DFT results

formula	symmetry	system	functional	result	experiment
vulcanite cupric telluride	Pmmn	-	r2SCAN+D3(BJ)	lattice parameter a 3.204 Å; lattice parameter b 3.974 Å; cell length c 7.043 Å; density ρ 7.078 g/cm^3; ⟨dNN⟩ 2.582 Å; shortest Te–neighbor distance in the first coordination shell 2.582 Å	a = 3.15 Å (powder X-ray diffraction, on the paper's own axes), density 7.09 g/cm³ (orthorhombic, 298 K)
chalcopyrite CuAlS2	I-42d	-1.5% biaxial strain in the (110) plane	HSE06 hybrid DFT	lattice parameter a 5.334 Å; cell length c 10.32 Å; density ρ 3.501 g/cm^3; ⟨dNN⟩ 2.264 Å; shortest Al–neighbor distance in the first coordination shell 2.247 Å; longest Al bond length in the first coordination shell 2.256 Å	unstrained CuAlS2 (I-42d): density 3.45 g/cm³; unstrained CuAlS2 (chalcopyrite, I-42d): a = 5.32, c = 10.43 Å (298 K)
silicon(IV) oxide	P2_1/c	-	HSE06 hybrid DFT	lattice parameter a 8.711 Å; lattice parameter b 5.058 Å; cell length c 10.05 Å; density ρ 2.189 g/cm^3; ⟨dNN⟩ 1.608 Å; β angle of the conventional unit cell 124.6 degrees	SiO2 (hexagonal): density 2650 kg/m³ (298 K)
K2NiF4-type dibarium stannate	-	-	r2SCAN meta-GGA	lattice parameter a 4.162 Å; cell length c 13.31 Å; density ρ 6.587 g/cm^3; ⟨dNN⟩ 2.236 Å; shortest Sn–neighbor distance in the first coordination shell 2.072 Å; longest Sn bond length in the first coordination shell 2.081 Å	a = 4.14, c = 13.295 Å (K2MgF4 type); Ba2SnO4 (I4/mmm): density 6.4 g/cm³ (nanostructure, experimental, nanocrystalline powder, hydrostatic in toluene)